DFT results

Formula  Space group  Case  Functional  Remark  Result  lab value
Ag3Sn  Pm-3m, #221  -  PBE  -  volume 19.4 Å³ per atom  Ag3Sn (Pmmn): volume = 18.49 Å³/atom (diffraction)
TiW2  Fmmm, #69  -  PBEsol  -  density 14.67 g/cm³; mean distance to the nearest neighbour 2.714 Å; lattice constant a 3.143 Å; lattice constant b 4.484 Å; lattice constant c 13.35 Å; mean distance from the Ti site to its 8 nearest neighbours 2.736 Å  -
BiGaO3  P63/mmc  -  HSE06@PBE  -  calculated band gap 2.52 eV  -
tetragonal SrTiO3  -  [001] axis strained uniaxially by -1%  PET-OMat-S (machine-learned potential)  without LO-TO splitting  highest zone-center phonon frequency 801 cm⁻¹  unstrained SrTiO3 (cubic perovskite, Pm-3m): highest zone-centre phonon = 546 cm⁻¹ (earlier experimental reports)
ordered Si0.5Ge0.5  P3m1, #156  -1% equibiaxial strain in (10-10)  PET-MAD-S 1.6 (machine-learned potential)  -  energy relative to the unstrained cell 1.928 meV/atom; mean in-plane stress, positive in tension -1.541 GPa  -
ordered Ta0.5Nb0.5N  P-6m2, #187  -  PET-OMat-S (machine-learned potential)  -  lowest optical phonon at the zone centre (negative if imaginary) 73.91 cm⁻¹  -
Fe4AsPCl2  P4mm, #99  spin-restricted  vdW-DF-cx  doubtful: it includes the strain energy of another functional's geometry  energy relative to the ferromagnetic start 155.7 meV per Fe atom  -
HgB2TiO6  R-3, #148  -  HSE06  -  calculated band gap 3.78 eV  -
Al3P2Sb  P3m1, #156  -  PET-OMat-S (machine-learned potential)  -  volume 23.7 Å³ per atom  -
HfZr2N3  C2/m, #12  -  PBEsol  -  density of states within about 0.4 eV of the Fermi level 0.299 states/eV per atom; energy relative to the C2/m order with 44% unlike pairs -0.095 meV/atom  -
IrCuAl6  P-6m2, #187  -  MACE-MPA-0 (machine-learned potential)  -  lowest optical phonon at the zone centre (negative if imaginary) 57.45 cm⁻¹  -
Be3CS  P3m1, #156  -  PET-MAD-S 1.6+D3(BJ) (machine-learned potential)  doubtful: it relaxed to a cell whose proportions differ from the given one's by over 8%  formation energy -0.18 eV per atom  -